Q: What does PET-OMat-S+D3(BJ) (machine-learned potential) give for SbNS₂F₆ in #12 (2 GPa)?
A: The volume is 15.3 Å3/atom.

Task: estimate the GFN1-xTB (tight binding) result for Mo₃SSe₄Te in #8 (-1.2% (100) biaxial strain) (remark: doubtful: it relaxed to a cell whose proportions differ from the given one's by over 8%).
Answer: volume 19.3 Å3/atom

Task: estimate the OFR2 result for ScHf₅ in #189.
Answer: volume 22.0 Å3/atom

Task: estimate the r2SCAN meta-GGA result for YNbSn in #129.
Answer: volume 24.0 Å3/atom

Q: What does vdW-DF2 give for gray Se (-2.25% (101̄0) biaxial strain)?
A: The volume is 30.3 Å3/atom.
In experiments on unstrained Se (P3221), the volume is 27.10 Å³/atom (diffraction).

Q: What does BLYP give for SrMgZrPt₂ in #119?
A: The volume is 24.2 Å3/atom.

Q: What does HSE06 hybrid DFT give for B2 TiRu in Pm-3m?
A: The volume is 14.2 Å3/atom.
As measured, it has a volume of 14.47 Å³/atom (diffraction).

Q: What does rVV10 give for BCl₃ in #176 (2 GPa)?
A: The volume is 21.5 Å3/atom.
Experimentally, BCl3 (P63/m) at ambient pressure has a volume of 26.21 Å³/atom (diffraction).

Q: What does BLYP give for Mg₂GeSe₄ in #227?
A: The volume is 25.1 Å3/atom.

Q: What does PBEsol0 give for Hf₂N₂O in #12?
A: The volume is 13.2 Å3/atom.

Task: estimate the DFT (PBEsol) result for ZrMoNiSi₃ in #38.
Answer: volume 14.7 Å3/atom

Task: estimate the PET-OMat-S (machine-learned potential) result for HfNiSi2 in Pmn21.
Answer: volume 14.2 Å3/atom

Q: What does HSE06 hybrid DFT give for A15 V₃Ir (+3.6% (111) biaxial strain)?
A: The volume is 13.8 Å3/atom.
As measured, unstrained V3Ir (Pm-3n) has a volume of 13.70 Å³/atom (diffraction).

Q: What does rVV10 give for ZrTa₂Si₂ in #127?
A: The volume is 16.8 Å3/atom.

Q: What does r2SCAN meta-GGA give for Cs₂NaIrCl₆ in #164?
A: The volume is 29.8 Å3/atom.

Task: estimate the LDA+U result for RbCrF6 in R-3 (-1.2% biaxial strain in the (0001) plane).
Answer: volume 13.0 Å3/atom